According to r²SCAN, copper magnesium tin selenide (Cu₂MgSnSe₄) [No. 111] has a mean atomic volume of 24.0 Å³/atom.
At the r²SCAN level, NiNa₃H₅ [No. 63] shows a mean atomic volume of 10.7 Å³/atom.
At the r²SCAN level, Ga₅P₃Se₂S [No. 25] shows a mean atomic volume of 22.0 Å³/atom.
At the r²SCAN level, Ba₃Sb₂O₆ [No. 2] shows a mean atomic volume of 20.4 Å³/atom. In the lab, it shows a volume of 20.26 Å³/atom (diffraction).